SrB4O7 (Pmn21) | r2SCAN0 | volume 8.2 Å³ per atom; vs measured: volume 8.37 Å³/atom (diffraction)
ordered Sc0.25Ga0.75N (Cm, No. 8) | r²SCAN | lattice thermal conductivity in its best direction at 300 K by the Boltzmann equation in r2SCAN 80.80 W/(m K)
Zr2NbGe2 (P4/mbm, No. 127) | r²SCAN | magnetic moment 0.00 μB per atom
NiAsO3 (P1, No. 1) | r2SCAN+DMFT at 600 K with no U on the anions | photon energy at which an insulator's absorption reaches 5 per μm by DMFT 3.8 eV | solar absorptance of an insulator's 200 nm film by DMFT 1 % | absorption coefficient at 633 nm by DMFT 0.0 per μm | reflectance at 633 nm by DMFT 12 % | gap of the paramagnet in DMFT's optics 3.5 eV
ordered Mg0.5Zn0.5O (P3m1, No. 156) | r²SCAN | lattice thermal conductivity along a at 300 K by the Boltzmann equation in r2SCAN 51.44 W/(m K) | lattice thermal conductivity along b at 300 K by the Boltzmann equation in r2SCAN 51.44 W/(m K) | lattice thermal conductivity along c at 300 K by the Boltzmann equation in r2SCAN 36.13 W/(m K) | free path beyond which half of the heat is carried at 300 K by the Boltzmann equation in r2SCAN 85.6 nm | mean lattice thermal conductivity with one isotope of each element at 300 K by the Boltzmann equation in r2SCAN 50.48 W/(m K) | share of the heat-carrying phonons' scattering that is by four-phonon collisions at 300 K by the Boltzmann equation in r2SCAN 7.0 %
anti-ThCr2Si2-type La2BiO2, wavelength: 555, thickness: 200 | PBEsol | redness a* -2 | yellowness b* -17 | chroma C* 17 | share of sunlight that a flat surface absorbs 54 % | transmittance of daylight through a film 200 nm thick 27 % | width of the hyperbolic range of photon energy 1.49 eV
BiInTa2O8 (P-1) | r2SCAN+rVV10 | bulk modulus 155 GPa
TlGe3SbTe5 (R3m, No. 160) | HSE06 | calculated band gap 0.57 eV
Ca2ZnN2 (I4/mmm, No. 139) | Boltzmann equation in r2SCAN | share of the lattice thermal conductivity that is tunnelling between modes at 300 K by the Boltzmann equation in r2SCAN 1.72 % | ratio of the best direction's lattice thermal conductivity to the worst's at 300 K by the Boltzmann equation in r2SCAN 1.40 | lattice thermal conductivity in its worst direction at 300 K by the Boltzmann equation in r2SCAN 10.66 W/(m K) | mean width of the phonons, as a share of their frequency, at 300 K by the Boltzmann equation in r2SCAN 1.44 % | mean lattice thermal conductivity in r2SCAN at 300 K 12.1 W/(m K)
RbIn3S5 (P2/m, No. 10) | HSE06, with r2SCAN's spin-orbit correction | calculated band gap in the photodiode 2.11 eV
ordered Ba0.5Sr0.5Dy2O4 (Pmc21, No. 26) | r²SCAN | volume 15.1 Å³ per atom
ordered Ba0.5Sr0.5Ga2 (P6/mmm, No. 191) | r²SCAN | volume 27.2 Å³ per atom
RaAl(BO3)F2 (P-62c, No. 190) | Boltzmann equation in r2SCAN | share of the lattice thermal conductivity that is tunnelling between modes at 300 K by the Boltzmann equation in r2SCAN 5.72 % | ratio of the best direction's lattice thermal conductivity to the worst's at 300 K by the Boltzmann equation in r2SCAN 1.32 | lattice thermal conductivity in its worst direction at 300 K by the Boltzmann equation in r2SCAN 2.67 W/(m K) | mean width of the phonons, as a share of their frequency, at 300 K by the Boltzmann equation in r2SCAN 2.56 % | mean lattice thermal conductivity in r2SCAN at 300 K 3.23 W/(m K)
DyCu6O8Cl (Fm-3m, No. 225) | r2SCAN, with independent particles | film's extinction coefficient k at 193 nm 0.76 | film's refractive index n at 193 nm 1.87
ScV3O9 (C2/c) | Slack's formula on r2SCAN+U's elastic constants | lattice thermal conductivity at 300 K by Slack's formula 2.51 W/(m K)
SrLaZnRuO6 (F-43m, No. 216), (110) slab | r²SCAN (remark: may be polar) | surface energy 2.48 J/m²